PBEsol run on gamma-H2CdO2, -1% [100] uniaxial strain finished: lattice constant a = 6.511 Å, lattice constant b = 10.07 Å, lattice constant c = 3.431 Å, density = 4.965 g/cm³, mean distance to the nearest neighbour = 1.249 Å, longest distance from O to its first shell of neighbours = 1.015 Å; vs measured: H2CdO2 (Cm): b = 10.223 Å (X-ray diffraction, on the paper's own axes); unstrained H2CdO2 (γ, Cm): density 4814 kg/m³ (293 K)
PBE run on Ru2NiAl3 (Pmmm), +2.25% uniaxial strain along [100] finished: lattice constant a = 3.101 Å, lattice constant b = 4.123 Å, lattice constant c = 12.41 Å, density = 7.152 g/cm³, mean distance to the nearest neighbour = 2.548 Å, shortest distance from Ru to its first shell of neighbours = 2.510 Å
rev-vdW-DF2 run on Ge2SbAuTe5 (P3m1) finished: lattice constant a = 4.246 Å, lattice constant c = 15.89 Å, density = 7.378 g/cm³, mean distance to the nearest neighbour = 2.942 Å, shortest distance from Ge to its first shell of neighbours = 2.946 Å, longest distance from Ge to its first shell of neighbours = 3.011 Å
PBE run on TaNbC (P3m1), +2.4% uniaxial strain along [1-100] finished: lattice constant a = 3.179 Å, lattice constant c = 24.78 Å, density = 11.12 g/cm³, mean distance to the nearest neighbour = 2.193 Å, shortest distance from Nb to its first shell of neighbours = 2.192 Å, longest distance from Nb to its first shell of neighbours = 2.230 Å
PBE run on SrZrO3 (P4mm) finished: lattice constant a = 4.162 Å, lattice constant c = 4.227 Å, density = 5.145 g/cm³, mean distance to the nearest neighbour = 2.187 Å, shortest distance from O to its first shell of neighbours = 2.024 Å, longest distance from O to its first shell of neighbours = 2.202 Å; vs measured: SrZrO3 (Pnma): density 5.45 g/cm³
r2SCAN run on ordered Zr0.5Ti0.5O2 (P-4m2), external pressure of 20 GPa finished: lattice constant a = 3.420 Å, lattice constant c = 4.972 Å, density = 5.799 g/cm³, mean distance to the nearest neighbour = 1.973 Å, shortest distance from Zr to its first shell of neighbours = 2.003 Å, longest distance from Zr to its first shell of neighbours = 2.003 Å; vs measured: Zr0.5Ti0.5O2 (orthorhombic, Pbcn) at ambient pressure: density 5.15 g/cm³ (theoretical density from unit cell)
PBE+D3(BJ) run on ordered AlSe0.5S0.5 (P-6m2), biaxially strained by +2.4% in the (0001) plane finished: lattice constant a = 3.724 Å, lattice constant c = 15.82 Å, density = 2.885 g/cm³, mean distance to the nearest neighbour = 2.407 Å, shortest distance from Al to its first shell of neighbours = 2.363 Å, longest distance from Al to its first shell of neighbours = 2.566 Å
PBE+U run on GdCo3Si2 (Imma) finished: lattice constant a = 6.872 Å, lattice constant b = 9.119 Å, lattice constant c = 5.273 Å